With BLYP, we obtain for Pd2B [I4/mcm] a volume of 13 Å³ per atom. As measured, Pd2B (Pnnm) has a volume of 12.47 Å³/atom (diffraction).
Calculations on cubic V3W5 [Im-3m] (-1.2% uniaxial deformation along [111]) with DFT (PBEsol) yield a volume of 15 Å³ per atom.
With DFT (r2SCAN), we obtain for rhombohedral HfSiC2 [R3m] a volume of 13 Å³ per atom.
With r2SCAN+D3(BJ), we obtain for monoclinic C6H5ClN2O2 [Pc] (P = 1 GPa) a volume of 10 Å³ per atom. Experiment gives C6H5ClN2O2 (Pc) at ambient pressure a volume of 11.31 Å³/atom (293 K, diffraction).
Calculations on trigonal Fe2Ni [P-3m1] (ε_biax = -2% in the (11-20) plane) with DFT (PBEsol) yield a volume of 11 Å³ per atom.
Calculations on monoclinic Sr2FeNbO6 [C2/m] (+2.4% uniaxial deformation along [010]) with hybrid DFT (HSE06) (remark: not the ground state) yield a volume of 13 Å³ per atom.
With GFN1-xTB (tight binding), we obtain for Nb15Co [Cmmm] (+0.8% uniaxial strain along [010]) a volume of 19 Å³ per atom.
With rigid-ion Morse (force field), we obtain for orthorhombic Ba2GeO4 [Ama2] a volume of 19 Å³ per atom.
With DFT (PBEsol), we obtain for hexagonal Cu3Bi [P63/mmc] a volume of 16 Å³ per atom.
Calculations on monoclinic ordered CoSi0.5Ge0.5 [P21] with DFT (r2SCAN) yield a volume of 11 Å³ per atom.
With DFT (r2SCAN), we obtain for ScB3N4 [Amm2] a volume of 8 Å³ per atom.
With DFT (PBEsol), we obtain for Ba3Ge2Si2 [Immm] (+1.5% biaxial strain in the (001) plane) a volume of 29 Å³ per atom.
Calculations on rhombohedral B5AlN4P2 [R3] (ε_biax = -0.5% in the (0001) plane) with hybrid DFT (HSE06) yield a volume of 9 Å³ per atom.
Calculations on tetragonal CsRbWO4 [I-4] with DFT (PBEsol) yield a volume of 30 Å³ per atom.
Calculations on monoclinic C2N4O4Te3 [C2/c] (P = 1.5 GPa) with HSE06+D3 yield a volume of 17 Å³ per atom.
Calculations on Mn2Fe2Pd3 [Imm2] with DFT (r2SCAN) (remark: doubtful: it relaxed to a cell whose proportions differ from the given one's by over 8%) yield a volume of 14 Å³ per atom.
Calculations on tetragonal Li3InSc8Ni4 [I4/mmm] with PET-OMat-S (machine-learned potential) yield a volume of 19 Å³ per atom.
With SG4, we obtain for cubic Mg6Si2NF [Fm-3m] (ε_biax = -1.6% in the (111) plane) a volume of 15 Å³ per atom.
Calculations on MgTiO3 [P4mm] with SevenNet-0 (machine-learned potential) yield a volume of 13 Å³ per atom. Experimentally, MgTiO3 (R-3) has a volume of 10.25 Å³/atom (diffraction).
With DFT (r2SCAN), we obtain for rhombohedral In4Ga3P6Sb [R3m] a volume of 25 Å³ per atom.
Calculations on orthorhombic ordered Nb0.5Ta0.5 [Cmmm] with mBEEF yield a volume of 17 Å³ per atom.
Calculations on tetragonal La2Ir4Si4ON [P4/mmm] with MACE-MPA-0 (machine-learned potential) yield a volume of 16 Å³ per atom.
With CHGNet 0.3.0 (machine-learned potential), we obtain for rhombohedral CsLaSTe [R3m] a volume of 38 Å³ per atom.
Calculations on orthorhombic TaVB4 [Pmma] with DFT (PBEsol) yield a volume of 8 Å³ per atom.
Calculations on orthorhombic ordered Mg0.5Hg0.5SiAs2 [Aem2] with DFT (PBEsol) yield a volume of 24 Å³ per atom.
Calculations on anatase (TiO2) (-1.5% uniaxial deformation along [100]) with optB88-vdW yield a volume of 12 Å³ per atom. Experiment gives unstrained TiO2 (I41/amd) a volume of 11.36 Å³/atom (diffraction).
With OFR2, we obtain for orthorhombic Sn3Si2C3 [Fmm2] a volume of 17 Å³ per atom.
With PET-MAD-S 1.6 (machine-learned potential), we obtain for trigonal PbHgSe2 [P3m1] a volume of 30 Å³ per atom.
Calculations on tetragonal Nb2MnPd9 [P4/mmm] with DFT (PBEsol) yield a volume of 15 Å³ per atom.
Calculations on cubic VCo2Ga [Pm-3m] with PET-OMat-S (machine-learned potential) yield a volume of 12 Å³ per atom. As measured, VCo2Ga (Fm-3m) has a volume of 12.08 Å³/atom (diffraction).
Calculations on orthorhombic GaAl6P2As5 [Imm2] with DFT (PBEsol) yield a volume of 22 Å³ per atom.
With EAM (force field), we obtain for orthorhombic Ta2Ni3PdAu2 [Ibam] (ordered, space group Ibam, 50% unlike pairs) a volume of 15 Å³ per atom.